MgFePd6 (P4/mmm)
functional: EAM (force field)
shear modulus (Hill average): 38.75 GPa
Young's modulus (Hill average): 107.4 GPa
elastic constant C11: 185.1 GPa
elastic constant C12: 147.9 GPa
elastic constant C13: 141.2 GPa
elastic constant C33: 186.1 GPa

Ag2Te2O7 (Imma), under biaxial strain of +0.75% in the (001) plane
functional: r²SCAN
lattice constant a: 7.346 Å
lattice constant b: 10.29 Å
lattice constant c: 7.507 Å
density: 6.821 g/cm³
mean distance to the nearest neighbour: 1.994 Å
shortest distance from Ag to its first shell of neighbours: 2.267 Å
experiment: Ag2Te2O7 (Imma): a = 7.266, b = 10.143, c = 7.602 Å (on the paper's own axes)

Sc8AlInBi2N4 (Imm2)
functional: r²SCAN
lattice constant a: 3.321 Å
lattice constant b: 28.84 Å
lattice constant c: 5.744 Å
density: 5.888 g/cm³
mean distance to the nearest neighbour: 2.450 Å
shortest distance from In to its first shell of neighbours: 3.087 Å

ordered Cs0.75K0.25O2 (C2)
functional: DFT-LDA
remark: doubtful: it includes the strain energy of another functional's geometry
formation energy: -1.22 eV/atom

ZnHg2S2Se (C2)
functional: GGA-PBEsol
calculated smallest direct gap: 0.951 eV

A-type La2O3, +3.6% shear deformation between [0001] and [1-100]
functional: HSE
electron effective mass: 1.00 m_e

KP3O8 (C2/m)
functional: GGA-PBEsol
formation energy: -2.20 eV/atom

antiperovskite Ba3SnO (Pm-3m), -3% biaxial strain in the (001) plane
functional: r²SCAN
density: 5.785 g/cm³
mean distance to the nearest neighbour: 2.899 Å
shortest distance from O to its first shell of neighbours: 2.651 Å
longest distance from O to its first shell of neighbours: 2.790 Å
strain normal to the (001) plane: 2.077 %

FeCoNi2 (I4/mmm), under biaxial strain of -2.4% in the (001) plane
functional: EAM (force field)
energy relative to the unstrained cell: 6.390 meV/atom
mean in-plane stress, positive in tension: -4.189 GPa

Na2MnS2 (Ibam)
functional: optB88-vdW
remark: not the ground state
magnetic moment: 1.00 μB/atom

Ag2ZnSnSe3Te (Cm)
functional: MACE-MPA-0+D3(BJ) (machine-learned potential)
bulk modulus: 48 GPa

CdPb3Zn2O6 (Cmm2), with the lattice vectors of CdSn3Zn2O6
functional: HSE
calculated band gap: 1.17 eV

CaPd5AlGa (Fmm2)
functional: DFT-LDA
density of states within about 0.4 eV of the Fermi level: 0.344 states/eV per atom

Hg2Zn4SeTe5 (P3m1)
functional: PET-OMAD-S+D3(BJ) (machine-learned potential)
shear modulus (Hill average): 17.97 GPa
Young's modulus (Hill average): 48.30 GPa
elastic constant C11: 76.88 GPa
elastic constant C12: 36.36 GPa
elastic constant C13: 35.97 GPa
elastic constant C33: 96.49 GPa

InAl3BAs5 (R3m)
functional: MACE-MPA-0 (machine-learned potential)
bulk modulus: 72 GPa

SrCuS2 (Cmcm)
functional: N12
remark: doubtful: it includes the strain energy of another functional's geometry
formation energy: -1.00 eV/atom

K2TeBr6 (I4/m)
functional: GGA-PBEsol
formation energy: -1.17 eV/atom

HfTi2Pt4Sb4 (Ama2)
functional: OFR2
remark: doubtful
hole mass (harmonic mean over directions): 0.505 m_e

TaNb2N3 (Immm)
functional: r²SCAN
volume: 10.8 Å³/atom

Ba3LaZn4 (P4/mmm)
functional: GGA-PBEsol
lattice constant a: 3.904 Å
lattice constant c: 15.67 Å
density: 5.647 g/cm³
mean distance to the nearest neighbour: 3.333 Å

TiCo6Pt5 (Cmmm)
functional: r²SCAN
remark: doubtful
volume: 13.3 Å³/atom

SrPb2SnTe3S (Pm), under uniaxial strain of +2% in the [100] direction, other dimensions fixed
functional: HSE
calculated smallest direct gap: 1.356 eV
hole mass (harmonic mean over directions): 0.165 m_e
energy relative to the unstrained cell: 2.209 meV/atom
uniaxial stress, positive in tension: 1.039 GPa

FeCoNi6 (Cmcm)
functional: GGA-PBEsol
density of states within about 0.4 eV of the Fermi level: 1.101 states/eV per atom
spin polarisation near the Fermi level: -64.99 %
largest spin moment on one atom: 2.816 μB

ZrTe5 (Cmcm), +0.75% uniaxial strain along [001]
functional: revPBE0
calculated smallest direct gap: 0.528 eV
experiment: ZrTe5 (Cmcm): optical gap = 0.03 eV (single crystal, 3e+16 carriers per cm³, low-carrier sample A, absorption onset well above the 6 meV band gap, optical conductivity)